First-principles data

MgMnTe2 (space group P-4m2) by Boltzmann equation in r2SCAN -> average frequency-normalised phonon broadening at 300 K at the r2SCAN level 1.0 %
BaZn(BO3)F (space group P-6) by HSE06 -> calculated E_g (direct) 6.10 eV, calculated E_gap with SO coupling 5.46 eV [measured: optical gap 5.56 eV (UV cut-off)]
SrPtIn (space group Pnma) by r2SCAN -> calculated electronic band gap 0.0 eV
ilmenite CdSnO3 by r2SCAN -> bulk modulus 152 GPa [measured: CdSnO3 (phase not stated): bulk modulus 185 GPa]
HfTi5C4 (space group C2/m) by r2SCAN -> volume 13 Å3/atom
Y5AlTe4 (space group I4/m) by r2SCAN+rVV10, for the best-conducting or the mean polarisation (remark: above a zero of ε1 at 1.32 eV that is too damped to count) -> lowest plasmon energy for the electric field along the most conductive direction or averaged over directions 15.61 eV
Mg3HgO4 (space group Pmn21) by AMSET without the carriers' screening of phonons (r2SCAN's bands fitted to HSE06's, with spin-orbit coupling) -> AMSET hole drift mobility at T = 900 K 1 cm² V⁻¹ s⁻¹, AMSET power factor S²σ at optimal hole doping at 900 K 3.9 μW/(cm K²), AMSET-predicted Seebeck coefficient α at n_h = 10¹⁹ cm⁻³ and T = 900 K 609 uV/K, dimensionless figure of merit at 900 K, optimized over hole concentration, for an assumed phonon thermal conductivity 0.33, hole drift mobility along the second-best axis at T = 900 K from AMSET 0.0 cm² V⁻¹ s⁻¹, intrinsic hole–polar-phonon scattering rate at 900 K 923.1 per ps
Fe5Ir (space group Cmmm) by r2SCAN -> volume 12 Å3/atom
CaGa2P2 (space group P63/mmc) by r2SCAN -> shear modulus 54 GPa, Young modulus 129 GPa
CaNi2GeAs (space group I4mm) by r2SCAN -> volume 16 Å3/atom
HfZr3N4 (space group R-3m), spin-orbit: if heavy by the Boltzmann equation for a metal (r2SCAN, scaled by Ziman's formula, with PBEsol's spin-orbit correction) -> phonon-limited resistivity at 77 K from the Ziman formula (r2SCAN, including any spin-orbit correction) 1.86 μΩ·cm
eta-Mn3N2 (space group I4/mmm), (114) facet by r2SCAN -> workfunction 3.7 eV
AlNb3O9 (space group Pmc21) by TASK -> excess of the minimum direct energy gap over E_g (DFT, TASK functional) 0.00 eV
Ta4MoC4 (space group I4/m) by r2SCAN+rVV10, from the Fermi surface -> mean plasma frequency 3.97 eV
ScC (space group I4/mmm) by r2SCAN -> shear modulus 58 GPa, Young modulus 150 GPa
Ti3ZnO (space group P4/mbm), (001) facet by PBEsol -> E_surf 1.8 J m⁻²
ZrInAl (space group I41/amd) by r2SCAN, from the optical spectrum -> Drude plasma energy ħω_p 3.49 eV
SiPN3 (space group Pmn21) by r2SCAN -> net spin moment 0.0 Bohr magnetons per atom
NaInNb(PO4)3 (space group R-3) by r2SCAN -> E_form -2.5 eV/atom
Sr3Ni2O6 (space group I4/mmm) by r2SCAN -> shear modulus 66 GPa, Young modulus 168 GPa
BeP2 (space group C2/c) by DD-r2SCANH -> E_g^dir − E_g (DD-r2SCANH) 0.11 eV
O'3-NaNiO2 (space group C2/m) by r2SCAN -> volume 10 Å3/atom [measured: volume 9.98 Å³/atom (diffraction)]
CuGePS (space group R3m) by r2SCAN -> spectrally averaged (400–700 nm) volume-normalised absorption of a small nanosphere in water 5.9 μm² per μm³
ThBN (space group Cmcm) by r2SCAN -> volume 13 Å3/atom